First-principles data

## rhombohedral AlBiO3 (11-20) [R3c], 10.8 Å thick
HSE06@PBE results
calculated band gap: 3.56 eV

## Sc4AlGaN6 [C2/m], (010) surface, 13.8 Å film
PBE results
calculated smallest direct gap: 0.636 eV

## SrGe2 [P-3m1], Ba substituting for Sr, 1 in 9
PET-MAD-S 1.6 (machine-learned potential) results
substitution energy: -0.05 eV

## rhombohedral Si2CSn [R3m]
PBE+D3 results
calculated band gap: 0.00 eV

## cubic RuGe [Pm-3m], gold-for-ruthenium substitution (Au_Ru), 1-in-16 replacement
r2SCAN results
lattice constant a: 3.030 Å
mean distance from the doped site to its 8 nearest neighbours: 2.714 Å
change in volume per atom: 1.735 %

## trigonal TiZr2N3 [P-3m1], manganese-for-titanium substitution (Mn_Ti), 1-in-4 replacement
PBEsol results
remark: doubtful
density of states within about 0.4 eV of the Fermi level: 0.460 states/eV per atom
net spin moment of the cell: 0.936 μB
largest spin moment on one atom: 1.035 μB

## KNaTe [Pnma]
r2SCAN results
volume: 33.9 Å³/atom
expt.: volume 33.78 Å³/atom (diffraction)

## cubic AlSb, neutral native aluminum interstitial (Al_i), supercell of 32 atoms, under antimony-rich conditions
PBE results
formation energy: 2.70 eV

## rhombohedral Rh3YB [R-3m], hafnium-for-yttrium substitution (Hf_Y), 1-in-7 replacement
LAK results
remark: doubtful
density of states within about 0.4 eV of the Fermi level: 0.474 states/eV per atom

## CaY2Te2Se2 [P2/m]
vdW-DF-cx results
remark: doubtful
mean electron effective mass: 0.33 m_e

## HfZr7C8 [C2/m]
r2SCAN+rVV10 results
remark: doubtful: it includes the strain energy of another functional's geometry
formation energy: -1.09 eV/atom

## trigonal SnSi3Ge4 [P3m1], neutral vacant silicon site (Va_Si) (site 3 of 3), supercell size: 32 atoms, reference: pure elements
PET-MAD-S 1.6 (machine-learned potential) results
formation energy: 3.01 eV

## Pt2Mo-type Ni2V (0 1 0) [Immm], 8.8 Å thick
MEAM (force field) results
surface energy: 2.54 J/m2

## trigonal GaInAsSb (11-20) [P3m1], 8.6 Å thick
PBE+D3 results
calculated smallest direct gap: 1.005 eV

## monoclinic Ga5InTe5Se [Cm]
HSE06@PBE results
calculated smallest direct gap: 0.998 eV

## monoclinic WGeSi (1 0 0) [C2/m], 12.4 Å thick
PBE results
density of states within about 0.2 eV of the Fermi level: 0.452 states/eV per atom